At the r2SCAN linear response, mean field level, KVWCl6 (P1) (transition: Néel) shows a mean-field T_N from linear-response exchange constants of 563 K. According to HSE06, Au$_{5}$Ag$_{3}$S$_{4}$ (P1) has a computed bandgap of 1.72 eV. At the r2SCAN+rVV10 level, MnV3O6 (R3) shows a largest local moment of 3.92 μB, a saturation magnetization of 0.00 T, an absolute value of the spin polarization at E$_{F}$ of 100 % and an energy by which FM order is favored over the best competing order of -13 meV per magnetic atom. At the HSE06 level, Na$_{2}$H$_{3}$F$_{5}$ (C2/m) shows an E$_{form}$ of -2.19 eV per atom. At the PBE level, CuNi$_{6}$Mo$_{3}$ (Pmmm) shows a shear modulus of 88 GPa and an elastic modulus (E) of 232 GPa. According to PBEsol, Ca2MnCoH8 (Amm2) (remark: the magnetic order is undecided) has a net magnetic moment μ of 0.00 Bohr magnetons per atom. At the r2SCAN level, NpSrF$_{6}$ (P2$_{1}$/m) shows an E$_{form}$ of -4.13 eV per atom. At the r2SCAN level, CdAu (I2$_{1}$3) shows a ρ of 13.60 g cm⁻³, an energy relative to competing phases of -3 meV per atom, a crystal binding energy relative to isolated atoms of 2.46 eV per atom and an electronic DOS g(E$_{F}$) of 0.25 per eV per atom. Measurements on CdAu (trigonal, P31m) find a density of 14.02 g/cm³ (298 K, X-ray density, X-ray diffraction). At the r2SCAN level, InMgSc$_{2}$ (Fm$\bar{3}$m) shows a shear modulus of 36 GPa and an elastic modulus (E) of 91 GPa. According to r2SCAN+U, FeRbO$_{2}$ (Fd$\bar{3}$m) has a computed smallest direct band-gap energy E$_{g}$,dir of 3.69 eV. At the r2SCAN level, Rb2MoF5 (P4/mmm) shows a computed bandgap of 2.69 eV. According to r2SCAN+rVV10, AgCs$_{2}$PS$_{4}$ (P$\bar{1}$) has a V/N of 28.8 Å^3/atom. According to r2SCAN, V2AsCl (R-3m) has a net magnetic moment μ of 0.00 Bohr magnetons per atom. At the PBE level, SrGaGeH (P3m1) shows a net magnetic moment μ of 0.00 Bohr magnetons per atom. At the r2SCAN+rVV10 level, TcBr$_{3}$ (Pmmn) shows a net magnetic moment μ of 0.00 Bohr magnetons per atom. According to a learned potential, on a structure that the potential relaxed and DFT didn't, Li4TiO4 (P4/nmm) has a MLIP-relaxed volume (no DFT relaxation) of 10.48 Å^3/atom, a MLIP formation energy (MLIP-relaxed structure, no DFT relaxation) of -2.207 eV per atom and a ΔE$_{MLIP}$ vs. competing phases (MLIP-relaxed, not DFT-relaxed) of 420 meV per atom. At the r2SCAN+U level, Co$_{2}$Cs$_{2}$O$_{5}$ (Pmma) shows a V/N of 19.2 Å^3/atom. At the PBE level, CoFeMoP (I$\bar{4}$2m) shows a ρ of 8.20 g cm⁻³, an energy relative to competing phases of 132 meV per atom, a crystal binding energy relative to isolated atoms of 5.28 eV per atom and an electronic DOS g(E$_{F}$) of 0.74 per eV per atom. At the r2SCAN level, MgFe2CrO6 (Pna21) shows an E$_{form}$ of -2.05 eV per atom. At the r2SCAN+U level, CsVS$_{2}$O$_{8}$ (P$\bar{3}$) (remark: the magnetic order is undecided) shows a net magnetic moment μ of 0.17 Bohr magnetons per atom. According to r2SCAN+rVV10, PbB$_{2}$O$_{3}$F$_{2}$ (P6$_{3}$cm) has an E$_{form}$ of -2.64 eV per atom. At the r2SCAN level, Re$_{2}$CaO$_{6}$ (Pmc2$_{1}$) shows a V/N of 12.3 Å^3/atom. According to PBE, TiO2 (Im-3m) has a ρ of 1.52 g cm⁻³ and a crystal binding energy relative to isolated atoms of 6.86 eV per atom. As measured, TiO2 (phase not stated) has a cohesive energy of 6.59 eV per atom (atomization enthalpy at 298 K, from measured heats, thermochemical cycle). As measured, TiO2 (rutile, P42/mnm) has a density of 4.2 g/cm³. At the r2SCAN+rVV10 level, La3SbSe3 (P4/nmm) shows a V/N of 28.4 Å^3/atom. At the the Bethe-Salpeter equation (on r2SCAN's bands) level, LiBF4 (I41/a) shows an E$_{b}$^BSE (lowest singlet exciton) of 2.288 eV, a first bright exciton energy above S$_{1}$ of 0.000 meV, a total oscillator strength of the lowest bright exciton of 1.83 per nm³, an oscillator strength of the first bright exciton along its strongest polarization direction of 2.7 per nm³ and an exciton singlet–triplet splitting of 219.5 meV. According to r2SCAN+rVV10, AlAuO$_{3}$ (C2/m) has a shear modulus of 36 GPa and an elastic modulus (E) of 93 GPa. At the r2SCAN+U level, MnSr$_{2}$OF$_{5}$ (C2/m) shows a V/N of 14.2 Å^3/atom. According to r2SCAN+rVV10, PbNa$_{2}$Cl$_{6}$ (P2$_{1}$/c) has a reaction energy for Cl$_{2}$ evolution of 0.25 eV per molecule and a mass of Cl$_{2}$ liberated in step 1 per unit mass of starting material of 15.2 %. According to r2SCAN+rVV10, AcOCl (R$\bar{3}$m) has an E$_{form}$ of -3.42 eV per atom. According to r2SCAN, GaCoGd (Pnma) has a V/N of 18.4 Å^3/atom. Experimentally, it has a volume of 18.45 Å³/atom (diffraction). According to r2SCAN, TiGe$_{2}$O$_{6}$ (Pmn2$_{1}$) has an E$_{form}$ of -2.31 eV per atom. According to HSE06, LuCsO$_{2}$ (P6$_{3}$/mmc) has a computed smallest direct band-gap energy E$_{g}$,dir of 4.41 eV.